Calculated properties

At the DFT-LDA level, W₂S₃Te (P3m1) shows a calculated direct gap E_g,dir of 1.090 eV. According to HSE06@PBE, CaGa2P2 (P63/mmc) (at 2 GPa) has a calculated direct gap E_g,dir of 1.552 eV. According to HSE06 hybrid DFT, HfSn3O8 (C222) (on the lattice of HfTi3O8) has a calculated direct gap E_g,dir of 5.604 eV. According to HSE06 hybrid DFT, MgTiTa₂O₈ (P2) has a calculated direct gap E_g,dir of 4.484 eV. At the MS2 level, Sc₄AlN₅ (I4/m) shows a calculated direct gap E_g,dir of 1.449 eV. At the HSE06 hybrid DFT level, 4H-SiC (ε_[0001] = -0.8%, uniaxial) shows a calculated direct gap E_g,dir of 4.552 eV. When unstrained SiC (3C, F-43m) is measured, the smallest direct gap is 5.8 eV (X5v-X1c critical point transition, assigned with band calculation, reflectivity). According to r2SCAN+D3(BJ), Al2AsSb (P-4m2) has a calculated direct gap E_g,dir of 1.054 eV. At the r2SCAN meta-GGA level, SnSSe (P3̄m1) (at a pressure of 2 GPa) shows a calculated direct gap E_g,dir of 1.229 eV. According to HSE06@PBE, HfSiO₄ (P2₁) has a calculated direct gap E_g,dir of 6.416 eV. At the DFT (PBE) level, Cu₃TeS₃Cl (R3m) ((0001) in-plane biaxial strain of -1.6%) shows a calculated direct gap E_g,dir of 0.976 eV. According to DFT-LDA, diamond-cubic Ge (remark: doubtful: the gap is so narrow that the bands may be crossed or inverted) has a calculated direct gap E_g,dir of 0.015 eV. At the DFT (PBEsol) level, a two-dimensional crystal of ZnSiCl₆ shows a calculated direct gap E_g,dir of 3.852 eV. At the PBEsol+D3(BJ) level, LaSO (Cmce) (ε_[100] = +1.5%, uniaxial) shows a calculated direct gap E_g,dir of 1.847 eV. At the r2SCANh level, Zn3SSeTe (P3m1) shows a calculated direct gap E_g,dir of 1.487 eV. At the HSE06@PBE level, Ba2HgAl2O6 (R-3m) (on the lattice of Ba2HgGa2O6) shows a calculated direct gap E_g,dir of 2.518 eV. At the HSE06@PBE level, SrCaPt₃O₈ (R3m) (ε_[112̄0] = -0.8%, uniaxial) shows a calculated direct gap E_g,dir of 2.651 eV. At the GLLB-SC level, K₂SeBr₆ (Fm3̄m) (+2% strain along [111], no Poisson relaxation) shows a calculated direct gap E_g,dir of 3.294 eV. At the HSE06@PBE level, GeSi₃ (P3m1) ((0001) in-plane biaxial strain of -3%) shows a calculated direct gap E_g,dir of 1.631 eV. According to r2SCAN+rVV10, SbBN₂ (P3̄m1) has a calculated direct gap E_g,dir of 2.255 eV. At the HSE06 hybrid DFT level, R8 Si shows a calculated direct gap E_g,dir of 1.516 eV. In the lab, Si (diamond, Fd-3m) shows a smallest direct gap of 3.3 eV (300 K). At the HSE06 hybrid DFT level, a two-dimensional crystal of BAs shows a calculated direct gap E_g,dir of 1.175 eV. At the RPBE level, LaScO₃ (P2₁/m) shows a calculated direct gap E_g,dir of 4.282 eV. Measurements on LaScO3 (Pnma) find a band gap of 6.0 eV (onset of optical conductivity). At the GW (G0W0@PBE) level, InGa₅P₃As₃ (Cm) (under biaxial strain of -2.25% in the (001) plane, other dimensions fixed) shows a calculated direct gap E_g,dir of 1.540 eV. According to PBE0@PBE, GeSiO₄ (F4̄3m) has a calculated direct gap E_g,dir of 7.011 eV. At the DFT-LDA level, WMoS₄ (P6̄m2) (+3.6% strain along [0001], no Poisson relaxation) shows a calculated direct gap E_g,dir of 1.622 eV. Experimentally, unstrained WMoS4 (alloy, P63/mmc) has a smallest direct gap of 1.92 eV (80 K, reflectance). According to HSE06@PBE, PbAl₂ZrO₆ (R32) has a calculated direct gap E_g,dir of 4.247 eV. According to r2SCAN meta-GGA, HfSiC2 (P3m1) has a calculated direct gap E_g,dir of 1.498 eV. At the r2SCAN meta-GGA level, Mg3ZnS4 (C2/m) shows a calculated direct gap E_g,dir of 2.534 eV. At the PBE+D3(BJ) level, CdHgTe2 (Pmn21) (remark: doubtful: the gap is so narrow that the bands may be crossed or inverted) shows a calculated direct gap E_g,dir of 0.035 eV. At the HSEsol level, 3R-CuInO₂ shows a calculated direct gap E_g,dir of 2.337 eV. At the DFT (PBE) level, Ta₂O₅ (Cmmm) (+3% strain along [001], no Poisson relaxation) shows a calculated direct gap E_g,dir of 2.566 eV. Experimentally, unstrained Ta2O5 (Amm2) has a band gap of 4.0 eV (powder, diffuse reflectance). At the DFT (PBE) level, InAl₃P₂Sb₂ (Pm) (remark: doubtful: the gap is so narrow that the bands may be crossed or inverted) shows a calculated direct gap E_g,dir of 0.085 eV.